Computed values

| compound | space group | system | experimental value | theory | remark | result |
|---|---|---|---|---|---|---|
| Ga3AlN4 | Cm | Zn substituting for Ga (site 1 of 6), 8.33% Zn | - | r2SCAN meta-GGA | - | cell length a 21.39 Å; lattice parameter b 3.164 Å; unit-cell parameter c 5.480 Å; mean dopant–neighbour distance over the 4 closest atoms 1.995 Å; per-atom volume change ΔV/V_0 0.255 % |
| ZrTiS2Se2 | P-3m1, trigonal | - | - | PBE+D3(BJ) | - | cell length a 3.545 Å; unit-cell parameter c 11.54 Å |
| SiO2 | Cc, monoclinic | - | a = 18.54, b = 4.99, c = 23.83 Å (X-ray diffraction, on the paper's own axes), density = 2.26 g/cm³ (low tridymite (monoclinic)) | r2SCAN meta-GGA | - | cell length a 5.077 Å; lattice parameter b 8.609 Å; unit-cell parameter c 8.272 Å; density 2.209 g/cm^3; mean NN distance 1.608 Å; angle β between the conventional lattice vectors a and c 92.04 deg |
| LaRu3Si2 | P6/mmm, hexagonal | Ba substituting for La, substituted fraction x = 1/6 | - | DFT (PBEsol) | - | cell length a 5.913 Å; unit-cell parameter c 3.274 Å; mean dopant–neighbour distance over the 20 closest atoms 3.416 Å; per-atom volume change ΔV/V_0 1.155 % |
| MgCdZn2O4 | Pm, monoclinic | Ag substituting for Cd, substituted fraction x = 1/4 | - | DFT (PBE) | - | cell length a 5.442 Å; lattice parameter b 3.332 Å; unit-cell parameter c 5.891 Å; mean dopant–neighbour distance over the 4 closest atoms 2.234 Å; per-atom volume change ΔV/V_0 -0.411 % |
| GeC | P3m1, trigonal | - | - | r2SCAN meta-GGA | - | cell length a 3.226 Å; unit-cell parameter c 13.21 Å |
| Cu3Au-type PtNi3 | - | - | a = 3.67 Å (cP4) | DFT (PBE) | - | cell length a 3.653 Å; density 12.64 g/cm^3; mean NN distance 2.583 Å; shortest interatomic distance d_min 2.583 Å |
| rock-salt TiN | Fm-3m, cubic | - | a = 4.24 Å (rock salt, 300 K), density = 5.43 g/cm³ (theoretical density) | DFT (PBEsol) | - | cell length a 4.204 Å; density 5.529 g/cm^3; mean NN distance 2.102 Å; shortest interatomic distance d_min 2.102 Å |
| LiZnP | F-43m | - | a = 5.76 Å (filled zincblende) | DFT (PBEsol) | - | cell length a 5.686 Å |
| TiO2 | Imma | V substituting for Ti, under +3% of biaxial strain in the (100) plane, 1 in 10 | - | DFT (PBEsol) | - | cell length a 3.657 Å; lattice parameter b 3.886 Å; unit-cell parameter c 9.839 Å; mean dopant–neighbour distance over the 6 closest atoms 1.941 Å; per-atom volume change ΔV/V_0 -0.477 % |
| Li3Mg2 | P3m1, trigonal | Cd substituting for Li (site 2 of 6), substituted fraction x = 1/24 | - | DFT (PBEsol) | - | cell length a 3.083 Å; unit-cell parameter c 25.17 Å; mean dopant–neighbour distance over the 12 closest atoms 3.026 Å; per-atom volume change ΔV/V_0 -1.161 % |
| Si3GeC2 | P2_1, monoclinic | - | - | DFT (PBEsol) | - | cell length a 3.269 Å; lattice parameter b 10.86 Å; unit-cell parameter c 5.089 Å; density 3.511 g/cm^3; mean NN distance 1.922 Å; average distance d_avg from Ge to the 4 nearest atoms 2.126 Å |
| GeSi3O8 | C2, monoclinic | Ga substituting for Si (site 2 of 2), substituted fraction x = 1/6 | - | DFT (PBEsol) | doubtful | cell length a 7.171 Å; unit-cell parameter c 6.993 Å; per-atom volume change ΔV/V_0 3.612 % |
| FePt4Co3 | P-4m2, tetragonal | - | - | DFT (PBE) | - | cell length a 3.789 Å; unit-cell parameter c 7.573 Å; density 15.47 g/cm^3; mean NN distance 2.612 Å; average distance d_avg from Co to the 12 nearest atoms 2.660 Å |
| FePtNi6 | P4/mmm, tetragonal | Ir substituting for Pt, substituted fraction x = 1/4 | - | DFT (PBE) | - | cell length a 3.603 Å; unit-cell parameter c 7.178 Å; mean dopant–neighbour distance over the 12 closest atoms 2.558 Å; per-atom volume change ΔV/V_0 -0.236 % |
| In2SbBi | P4mm, tetragonal | - | - | PBE+D3(BJ) | - | cell length a 4.856 Å; unit-cell parameter c 4.813 Å; density 8.200 g/cm^3; mean NN distance 3.052 Å; average layer spacing d_avg 4.813 Å |
| BaSc4Si3 | P4/mmm | - | - | r2SCAN meta-GGA | - | cell length a 4.587 Å; unit-cell parameter c 9.123 Å |
| Ga8P3As2Sb3 | Pm, monoclinic | - | - | DFT (PBE) | - | cell length a 7.149 Å; lattice parameter b 8.233 Å; unit-cell parameter c 7.153 Å |
| HfTi2C3 | P-3m1 | W substituting for Ti, 25% W | - | r2SCAN meta-GGA | - | cell length a 3.140 Å; unit-cell parameter c 7.691 Å; mean dopant–neighbour distance over the 6 closest atoms 2.192 Å; per-atom volume change ΔV/V_0 -0.084 % |
| Cu2HgSiSe4 | I-4, tetragonal | Al substituting for Si, substituted fraction x = 1/4 | - | DFT (PBE) | - | cell length a 5.722 Å; unit-cell parameter c 11.54 Å; mean dopant–neighbour distance over the 4 closest atoms 2.430 Å; per-atom volume change ΔV/V_0 0.311 % |
| Pt4GeSi3 | Pm | Ag substituting for Pt (site 3 of 4), 1 in 16 | - | DFT (PBEsol) | - | cell length a 5.644 Å; lattice parameter b 3.630 Å; unit-cell parameter c 5.981 Å; mean dopant–neighbour distance over the 10 closest atoms 2.711 Å; per-atom volume change ΔV/V_0 0.646 % |
| CuPt-ordered GaAlAs2 | R3m, rhombohedral | Cd substituting for Al, substituted fraction x = 1/7 | - | DFT (PBE) | - | cell length a 4.068 Å; unit-cell parameter c 20.05 Å; mean dopant–neighbour distance over the 4 closest atoms 2.620 Å; per-atom volume change ΔV/V_0 1.489 % |
| Bi2Se3 | - | two-dimensional (2D) nanosheet | - | DFT (PBEsol) | - | cell length a 4.110 Å; thickness t measured between outermost atomic centres 6.979 Å |
| SnZnSe2 | R3m, rhombohedral | - | - | PBE+D3(BJ) | - | cell length a 3.983 Å; unit-cell parameter c 23.45 Å |
| Hf2ZrCN2 | I4mm, tetragonal | Ti substituting for Hf (next to 1 C and 5 N), 10% Ti doping | - | r2SCAN meta-GGA | - | cell length a 3.225 Å; unit-cell parameter c 13.74 Å; mean dopant–neighbour distance over the 6 closest atoms 2.276 Å; per-atom volume change ΔV/V_0 -0.808 % |
| ZrPtSi2 | Pmc21 | - | - | DFT (PBEsol) | - | cell length a 3.041 Å; lattice parameter b 6.930 Å; unit-cell parameter c 6.150 Å; density 8.776 g/cm^3; mean NN distance 2.552 Å; shortest interatomic distance d_min 2.462 Å |
| In3GaTe4 | I-42m | - | - | r2SCAN meta-GGA | - | cell length a 8.567 Å; unit-cell parameter c 7.013 Å; density 5.966 g/cm^3; mean NN distance 2.893 Å; shortest interatomic distance d_min 2.662 Å |
| NbSi2 | P3_112, trigonal | Ta substituting for Nb, substituted fraction x = 1/9 | - | DFT (PBE) | - | cell length a 4.809 Å; unit-cell parameter c 6.611 Å; mean dopant–neighbour distance over the 10 closest atoms 2.717 Å; per-atom volume change ΔV/V_0 -0.044 % |
| Sb2Se3 | - | two-dimensional (2D) nanosheet | - | DFT (PBEsol) | - | cell length a 3.970 Å; lattice parameter b 9.968 Å; thickness t measured between outermost atomic centres 6.010 Å |
| Hf2CSi | Pmn21 | Sb substituting for Si, 1 in 8 | - | DFT (PBEsol) | - | cell length a 3.201 Å; lattice parameter b 7.135 Å; unit-cell parameter c 5.557 Å; mean dopant–neighbour distance over the 9 closest atoms 2.923 Å; per-atom volume change ΔV/V_0 2.728 % |
| Zn2PBr | R3m | - | - | DFT (PBEsol) | - | cell length a 3.967 Å; unit-cell parameter c 20.45 Å |
| KNaLi2Se2 | P4mm, tetragonal | Sb substituting for Se (site 1 of 2), substituted fraction x = 1/8 | - | DFT (PBE) | - | cell length a 4.391 Å; unit-cell parameter c 7.455 Å; mean dopant–neighbour distance over the 4 closest atoms 2.854 Å; per-atom volume change ΔV/V_0 4.174 % |